Computed values

compound & space group & system & theory & remark & result & observed \\
\hline
ordered Ge0.375Sn0.625 & R3m & - & PBEsol & - & formation energy from the elements 0.08 eV atom⁻¹ & - \\
CdInSbS & Cm & - & r²SCAN & - & mass per unit volume 5.193 g/cm3; mean NN distance 2.628 angstrom; mean interatomic distance between indium and its 4 nearest neighbouring atoms 2.705 angstrom & - \\
Sr2ZnBiAs & Cmc21 & - & r²SCAN & - & direction-averaged hole mass m_h (harmonic mean) 0.146 m_0 & - \\
V & Im-3m & - & LDA & - & mean density of states in a window of roughly ±0.2 eV centred on E_F 1.800 states/eV per atom; Fermi-surface average of v_F 3.958 10⁵ m/s; Drude plasma energy ħω_p averaged over directions 8.292 eV; directionally averaged resistivity–mean free path product 3.414 10⁻¹⁶ Ω m² & plasma energy = 5.29 eV (from infrared Drude fit, optical) \\
MoFe2Al & Fm-3m & - & r²SCAN & not the ground state; doubtful & mean atomic volume 13.0 A^3/atom & - \\
BiSb3Te6 & R3m & - & HSE06 & - & calculated energy band gap 0.51 eV & BiSb3Te6 (alloy, R-3m): band gap = 0.17 eV (FTIR absorption edge) \\
Ta4AuC2As & P-6m2 & - & r²SCAN & - & mean density of states in a window of roughly ±0.2 eV centred on E_F 0.299 states/eV per atom & - \\
Zn2Hg2SeTe3 & P3m1 & - & LDA & - & lowest optical phonon frequency at Γ (imaginary shown as negative) 20.86 cm⁻¹ & - \\
Ga6P2AsSb3 & P3m1 & under uniaxial strain of +1.2% in the [0001] direction & GAM & without LO-TO splitting & top zone-centre optical mode 336 cm⁻¹ & - \\
ZnAl2SeTe3 & P1 & under uniaxial strain of -1.5% in the [001] direction & vdW-DF-C09 & - & mean atomic volume 28.6 A^3/atom & - \\
CdRhNiHg & F-43m & - & rMS-RPBEl & - & calculated energy band gap 0.00 eV & - \\
CuGaCl4 & I-4 & - & LDA & - & calculated energy band gap 1.98 eV & - \\